Computed values

Calculations on SnSi4Ge5 [I-4] (+1.6% uniaxial strain along [001]) with GFN1-xTB (tight binding) yield a hole eff. mass (directional harmonic avg.) of 0.180 m_e, an energy relative to the unstrained structure of 1.390 meV/atom and a uniaxial tensile stress (negative in compression) of 1.177 GPa.
Calculations on Ga2In2AsSb3 [R3m] with PBEsol (remark: doubtful: it includes the strain energy of another functional's geometry) yield a formation enthalpy of -0.07 eV atom⁻¹.
Calculations on ZnSnO3 [C2/m] with MACE-MPA-0+D3(BJ) (machine-learned potential) yield a lowest ω_opt(Γ) (< 0 if imaginary) of 71.48 cm⁻¹.
Calculations on Li5InP [P4/mmm] with PBE yield a lowest ω_opt(Γ) (< 0 if imaginary) of 79.77 cm⁻¹.
Calculations on hcp silver with GFN1-xTB (tight binding) yield a lowest ω_opt(Γ) (< 0 if imaginary) of 64.16 cm⁻¹.
With PBEsol, we obtain for MnCuSb [I-4m2] (+1% uniaxial strain along [001]) a calculated band gap of 0.00 eV. As measured, unstrained MnCuSb (F-43m) has a band gap of 0 eV (a metal, no gap).
Calculations on anti-K2NiF4-type Sr4Sb2O with PBE yield a volume per atom of 31.1 Å3/atom.
With PBEsol, we obtain for delta-vanadium nitride a formation enthalpy of -1.18 eV atom⁻¹. Measurements on VN (Fm-3m) find a formation enthalpy of -217.5 kJ/mol (298 K).
Calculations on AuMnSb [F-43m] with MACE-MPA-0 (machine-learned potential) (remark: not the ground state; without LO-TO splitting) yield a maximum zone-center phonon frequency (no LO-TO splitting) of 116 cm⁻¹.
Calculations on beta-pyrochlore Os2CsO6 (at 12 GPa) with rev-vdW-DF2 yield a volume per atom of 13.6 Å3/atom.
With SevenNet-l3i5 (machine-learned potential), we obtain for K2OsH5Br [I4mm] (remark: not the ground state; doubtful: it relaxed to a cell whose proportions differ from the given one's by over 8%; without LO-TO splitting) a maximum zone-center phonon frequency (no LO-TO splitting) of 2032 cm⁻¹.
With SevenNet-0 (machine-learned potential), we obtain for NiRuGeSi [Pmn21] a volume per atom of 13.8 Å3/atom.
Calculations on rubidium cadmium fluoride [Pm-3m] (-2.25% biaxial strain in the (110) plane) with PBE yield a static ε_r of 15.8.
Calculations on a nanosheet of Zr3Hf2S10 with HSE06@PBE yield an E_vac − E_VBM of 7.00 eV.
With PET-OMat-S (machine-learned potential), we obtain for Ni2FeMn [Pmmm] (-1% biaxial strain in the (001) plane) (remark: doubtful: it relaxed to a cell whose proportions differ from the given one's by over 8%) an energy relative to the unstrained structure of 2.135 meV/atom and a mean in-plane stress σ_∥ (positive = tensile) of -2.892 GPa.
With PBE, we obtain for ZrSi2O6 [C222] (+2% uniaxial strain along [100], other dimensions held) a ⟨d_NN⟩ of 1.675 angstrom, a shortest O–neighbor distance in the first coordination shell of 1.638 angstrom and a longest O bond length in the first coordination shell of 1.639 angstrom.
With r2SCAN, we obtain for rock-salt rubidium hydride [Fm-3m] a conduction-band effective mass of 0.49 m_e.
Calculations on AlP [P-6m2] with PBEsol yield a formation enthalpy of -0.17 eV atom⁻¹. In experiments on AlP (zinc blende, F-43m), the formation enthalpy is -167 kJ/mol (298 K).
With PBE, we obtain for MoVC2 [P4/mmm] (remark: without LO-TO splitting) a maximum zone-center phonon frequency (no LO-TO splitting) of 596 cm⁻¹.
Calculations on CdZnAs4 [F222] with PBE yield a calculated lowest direct bandgap of 0.683 eV.
With PBEsol, we obtain for AlSb [F-43m] a lattice parameter a of 6.168 angstrom, a ρ_calc of 4.210 g cm⁻³, a ⟨d_NN⟩ of 2.671 angstrom and a d_min(Al–any atom) of 2.671 angstrom. Experimentally, AlSb (F-43m) has a = 6.136 Å (sphalerite, 298 K) and a density of 4.26 g/cm³ (300 K).
Calculations on ZnMg6O7 [C2/m] (-0.5% biaxial strain in the (100) plane) with PBEsol yield a longest Zn bond length in the first coordination shell of 2.135 angstrom and an out-of-plane strain normal to (100) of 0.232 %.
With revPBE+D3(BJ)-ATM, we obtain for rock-salt lanthanum antimonide [Fm-3m] a volume per atom of 33.5 Å3/atom. In the lab, it shows a volume of 33.93 Å³/atom (diffraction).
Calculations on CdZnTe2 [P3m1] (-1.5% uniaxial strain along [11-20]) with bond-order (force field) yield a volume per atom of 30.5 Å3/atom.
Calculations on ZrTi3O8 [C2/m] (+1% biaxial strain in the (001) plane) with GFN1-xTB (tight binding) yield a calculated lowest direct bandgap of 1.509 eV.
Calculations on fluorite hafnium dihydride with PBE yield a volume per atom of 8.8 Å3/atom. As measured, HfH2 (I4/mmm) has a volume of 8.79 Å³/atom (diffraction).
Calculations on Sn4TaS9Se [P3m1] with r2SCAN (remark: doubtful: it includes the strain energy of another functional's geometry) yield a formation enthalpy of -0.58 eV atom⁻¹.
With PET-MAD-S 1.6 (machine-learned potential), we obtain for AuInSb2 [P-4m2] (on the lattice of InGaSb2) a G_VRH of 3.08 GPa, a Hill-averaged Young's modulus of 9.05 GPa, an elastic tensor component C11 of 57.48 GPa, an elastic tensor component C12 of 42.55 GPa, an elastic tensor component C13 of 50.06 GPa and an elastic tensor component C33 of 50.74 GPa.
Calculations on GeZnO2 [P4/nmm] with MACE-MPA-0 (machine-learned potential) yield a formation enthalpy of -1.21 eV atom⁻¹.
With PBE, we obtain for CuBa2S3 [P-6] (on the lattice of Ba2CuSe3) a ⟨d_NN⟩ of 2.592 angstrom and an average distance from the S site to its first coordination shell of 2.280 angstrom.
With PBEsol, we obtain for GaCu3Ni3Ta [Pmmm] (-2.4% uniaxial strain along [100], other dimensions held) an average DOS within approximately ±0.2 eV of the Fermi level of 0.981 states/eV per atom and an energy relative to the unstrained structure of 7.015 meV/atom.
Calculations on Ta3WSe4Te4 [P3m1] with rVV10 yield a volume per atom of 25.2 Å3/atom.